Calculated properties

At the PBE level, cubic SiB6 shows a calculated band gap of 0.06 eV. In experiments on SiB6 (Pnnm), the band gap is 0.5 eV (approximate).

At the DD-r2SCANH with r2SCAN's spin-orbit coupling level, K2PdSe10 in Pbam (on the r2SCAN+rVV10 structure) shows a calculated band gap of 1.78 eV.

At the PBE0 level, chalcostibite CuSbS2 in Pnma shows a calculated band gap of 2.30 eV. Measurements on CuSbS2 (Pnma) find a band gap of 1.5 eV (direct, p-type).

According to QSGW with the vertex, Cs3Sb2Br9 in P-3m1 (on the r2SCAN+rVV10 structure) has a calculated band gap of 3.54 eV. Experiment gives it an optical gap of 2.31 eV (layered vacancy-ordered perovskite, powder, UV-vis reflectance).

According to LC-ωPBE, InI in Cmcm (on the r2SCAN+rVV10 structure) has a calculated band gap of 5.17 eV.

At the PBE level, spodumene (LiAlSi2O6) shows a calculated band gap of 5.38 eV.

According to PBE0, Ba2B10O17 in P-1 (on the r2SCAN structure) (remark: it relaxed far from the starting structure) has a calculated band gap of 8.39 eV.

At the HSE06 level, orthorhombic LaFeO3 in Pnma (on the r2SCAN+U structure) shows a calculated band gap of 3.64 eV.